Simulation summary

Cu$_{4}$BeZnGe$_{2}$Se$_{6}$Te$_{2}$ (space group Pm, no. 6) / DFT (r2SCAN) / calculated electronic band gap: 0.00 eV
ZrTiSe$_{4}$ (space group C2/m, no. 12) / mBEEF / calculated electronic band gap: 0.17 eV
Mg$_{2}$HgZnS$_{4}$(11$\bar{2}$0) slab (space group P3m1, no. 156), t$_{film}$ = 8.0 Å / hybrid DFT (HSE06) / EA: 3.63 eV
PbSbO$_{2}$I(100) slab (space group Cmcm, no. 63), t$_{film}$ = 5.7 Å / hybrid DFT (HSE06) / surface energy: 0.31 J m⁻²
NbO-type molybdenum mononitride, neutral nitrogen monovacancy (V$_{\mathrm{N}}$), 24-atom supercell, Mo-rich conditions / DFT (r2SCAN) / ΔE$_{f}$: 1.81 eV
tantalum disilicide (space group P3$_{1}$12, no. 151), substitutional titanium impurity at the silicon site (Ti$_{\mathrm{Si}}$), 1 of 18 replaced / DFT (r2SCAN) / cell length a: 4.784 Å / unit cell dimension c: 6.630 Å / average distance from the dopant site to its 14 nearest neighbors: 2.860 Å / relative variation of the volume per atom: 1.344 %
Bi$_{2}$AsS(11$\bar{2}$0) slab (space group R$\bar{3}$m, no. 166), t$_{film}$ = 4.0 Å / hybrid DFT (HSE06) (remark: doubtful: it includes the strain energy of another functional's geometry) / surface energy: 0.17 J m⁻²
L12 Pt$_{3}$Al / DFT (r2SCAN) / cell volume per atom: 14.7 Å3/atom
K$_{2}$NaScF$_{6}$, (100) film, ca. 12 Å thick, outermost fluorine exchanged for chlorine / DFT (PBEsol) / IP: 7.47 eV
ZrCuSi$_{2}$(100) slab (space group P4/nmm, no. 129), t$_{film}$ = 3.7 Å / DFT (PBEsol) / workfunction: 4.69 eV
Sc4N2Se3 (space group C2/m), Ge substituting for N, 1 in 6 / DFT (r2SCAN) / total spin magnetic moment of the cell: 1 Bohr magnetons / maximum spin magnetic moment on a single atom: 0.296 Bohr magnetons
Cd4S3Te (space group Cm), (010) surface, 4.2 Å film / BLYP / EA: 3.12 eV
TaSnSSe$_{3}$ (space group Pm, no. 6), sheet, 4-layer slab / DFT-LDA / density of states within about 0.2 eV of the Fermi energy: 0.403 states/eV per atom
PtAuAg$_{2}$ (space group R$\bar{3}$m, no. 166) / DFT (PBEsol) / B$_{0}$: 171 GPa
Mg$_{3}$CdB$_{8}$ (space group P6/mmm, no. 191) / WC (remark: doubtful: it includes the strain energy of another functional's geometry) / ΔH$_{f}$: -0.01 eV/atom
K$_{2}$NaTiOF$_{5}$(100) slab (space group I4mm, no. 107), t$_{film}$ = 8.8 Å / DFT (r2SCAN) / surface energy: 0.46 J m⁻²
MgLa$_{2}$N$_{2}$ (space group I4/mmm, no. 139), substitutional iron impurity at the magnesium site (Fe$_{\mathrm{Mg}}$), 1 of 5 replaced / hybrid DFT (HSE06) / ΔE$_{sub}$: -0.18 eV
Nb3TeSe (space group Fmm2) / r²SCAN+D3(BJ) / ΔH$_{f}$: -0.56 eV/atom
Pd$_{6}$Cu$_{2}$Ge (space group C2/m, no. 12) / DFT (PBEsol) / θ$_{D}$ from elastic constants: 316.2 K
Zr$_{4}$PN$_{2}$ (space group Cmcm, no. 63), neutral phosphorus monovacancy (V$_{\mathrm{P}}$), 28-atom supercell, referenced to the pure elements / PET-OMat-S (machine-learned potential) / ΔE$_{f}$: 2.88 eV
TiPtCuAl (space group F-43m), neutral Ti-on-Pt antisite, 32-atom cell, from the pure elements / DFT (PBEsol) / ΔE$_{f}$: 2.95 eV
face-centered cubic elemental rhodium / HISS / density of states within about 0.4 eV of the Fermi energy: 0.827 states/eV per atom
Pb5HgTe6 (space group C2/m) / DFT (PBEsol) / cell length a: 7.802 Å / b: 13.51 Å / unit cell dimension c: 7.830 Å
RuRhCr2P4 (space group Pm) / DFT (PBEsol) (remark: not the ground state) / ΔH$_{f}$: -0.65 eV/atom
Ni$_{3}$Ag$_{5}$ (space group Cmmm, no. 65) / DFT (r2SCAN) / aggregate compressional wave velocity V$_{P}$: 4.171 km/s / polycrystalline transverse sound velocity: 1.876 km/s / θ$_{D}$ from elastic constants: 257.1 K
V2WMo2 (space group R-3m), (10-11) surface, 3.6 Å film / DFT (PBEsol) / surface energy: 3.32 J m⁻²
CrPt$_{4}$PdP (space group P4/mmm, no. 123), neutral phosphorus interstitial (P$_{\mathrm{i}}$), 28-atom simulation cell / DFT (PBEsol) / maximum host-atom displacement: 0.279 Å
Ti$_{2}$InN MAX phase(11$\bar{2}$0) slab, t$_{film}$ = 6.1 Å / DFT-LDA (remark: doubtful: it includes the strain energy of another functional's geometry) / surface energy: 2.23 J m⁻²
MnFe$_{3}$ (space group I4/mmm, no. 139) / DFT (PBEsol) (remark: doubtful) / density of states within about 0.2 eV of the Fermi energy: 0.966 states/eV per atom / average Fermi velocity: 2.903 10⁵ m/s / spin polarization ratio near the Fermi energy: -32.90 % / Hill-averaged shear modulus G$_{H}$: 163.5 GPa / Young's modulus (Voigt–Reuss–Hill average): 397.0 GPa / single-crystal elastic constant C11: 372.4 GPa
V8Ga2C3N3 (space group P-3m1), Ta substituting for V (next to 3 N), 12.5% Ta / DFT (PBEsol) / density of states within about 0.4 eV of the Fermi energy: 0.527 states/eV per atom
bromide of Millon's base (Hg$_{2}$NBr) / DFT (r2SCAN) / cell length a: 6.671 Å / unit cell dimension c: 11.30 Å; vs experiment: a = 6.65, c = 11.26 Å (diffraction)
VAl$_{5}$ (space group P6$_{3}$22, no. 182) / DFT (r2SCAN) / cell length a: 4.855 Å / unit cell dimension c: 8.839 Å / mass density: 3.420 g/cm3 / mean distance to the closest neighbouring atom: 2.735 Å / closest atom–atom distance: 2.731 Å